Calculated properties

Sc2In2AlN5 in R3m, no. 160, +0.8% biaxial strain in the (0001) plane by GGA-PBEsol => V/N 11.3 A^3/atom
PdNi3Si2 in P-3m1, no. 164 by GGA-PBE => V/N 11.9 A^3/atom
BaS2 in C2/c, +1% biaxial strain in the (001) plane by GGA-PBEsol => V/N 28.5 A^3/atom [measured: unstrained BaS2 (C2/c): volume 29.04 Å³/atom (diffraction)]
orthorhombic LaYO3 in Pnma, started as Pna21 by r²SCAN => V/N 15.3 A^3/atom
Ga3Al2N2As3 in R3m, no. 160 by LDA => V/N 17.1 A^3/atom
Ca2VN3 in C2/c, at 2 GPa by GGA-PBEsol => V/N 13.4 A^3/atom [measured: Ca2VN3 (C2/c) at ambient pressure: volume 14.09 Å³/atom (293 K, diffraction)]
hcp Ni in P63/mmc, +1.5% biaxial strain in the (0001) plane by PET-OMat-S (machine-learned potential) => V/N 11.0 A^3/atom [measured: unstrained Ni (Fm-3m): volume 10.94 Å³/atom (diffraction)]
Co in Fm-3m, no. 225 by r²SCAN => V/N 10.8 A^3/atom [measured: volume 11.17 Å³/atom (diffraction)]
LaBiAl2O6 in I-42m by GGA-PBE => V/N 11.1 A^3/atom
GaAlNP in P3m1, no. 156 by PET-MAD-S 1.6 (machine-learned potential) => V/N 15.0 A^3/atom
TaCd3 in Pm-3m, no. 221 by GGA-PBE => V/N 19.9 A^3/atom
SiO2 in Ima2, no. 46 by GGA-PBEsol => V/N 18.2 A^3/atom [measured: SiO2 (P3121): volume 12.62 Å³/atom (diffraction)]
TiGeSi in Fdd2, no. 43 by PET-OMAD-S (machine-learned potential) => V/N 14.6 A^3/atom
ScInAl2N4 in P4/mmm, no. 123 by PET-OMat-S+D3(BJ) (machine-learned potential) => V/N 10.4 A^3/atom
FeB2 in Pnma, no. 62, +2% biaxial strain in the (010) plane by GGA-PBEsol => V/N 7.3 A^3/atom [measured: unstrained FeB2 (P6/mmm): volume 8.12 Å³/atom (diffraction)]
Hf11VO24 in Pmm2, no. 25 by CHGNet 0.3.0 (machine-learned potential) => V/N 11.3 A^3/atom
cotunnite SrF2 by GGA-PBE => V/N 15.4 A^3/atom [measured: SrF2 (Fm-3m): volume 16.26 Å³/atom (diffraction)]
TiO2 in P6222 by GGA-PBE => V/N 20.0 A^3/atom [measured: TiO2 (P42/mnm): volume 10.39 Å³/atom (diffraction)]
ZrCl4 in P2/c, no. 13, +0.75% biaxial strain in the (010) plane by PBE+D3(BJ) => V/N 27.8 A^3/atom [measured: unstrained ZrCl4 (P2/c): volume 27.82 Å³/atom (diffraction)]
Sn2SeTe in R-3m by PET-OMat-S (machine-learned potential) => V/N 30.2 A^3/atom
hexagonal Ni2Si by PET-OMat-S (machine-learned potential) => V/N 10.9 A^3/atom [measured: volume 10.51 Å³/atom (diffraction)]
WNb in Pm-3m, no. 221, at 4 GPa by GGA-PBEsol => V/N 16.2 A^3/atom
InGa3Al2N6 in Cm, no. 8 by PET-OMat-S (machine-learned potential) => V/N 12.0 A^3/atom
Ga-III in I4/mmm, no. 139 by PET-OMat-S (machine-learned potential) => V/N 18.9 A^3/atom [measured: Ga (Cmcm): volume 18.63 Å³/atom (220 K, diffraction)]
PbCdSe2 in P4/mmm, at 1.5 GPa by r²SCAN => V/N 25.7 A^3/atom
ZrTaCN in P4/mmm by GGA-PBE => V/N 11.7 A^3/atom
TiCrN2 in R-3m, at 6 GPa by r2SCAN+rVV10 (remark: doubtful) => V/N 9.0 A^3/atom
In2AlP3 in P3m1, no. 156 by GGA-PBE => V/N 24.4 A^3/atom
AgBiO2 in R-3m, no. 166 by r²SCAN => V/N 18.4 A^3/atom
SrZn2N2 in P-3m1, no. 164 by PET-OMAD-S (machine-learned potential) => V/N 13.2 A^3/atom
CuNbO3 in R-3c, no. 167 by GGA-PBEsol => V/N 10.9 A^3/atom [measured: CuNbO3 (C2/m): volume 13.54 Å³/atom (diffraction)]
Ti2NbPt in Fm-3m by r²SCAN => V/N 15.9 A^3/atom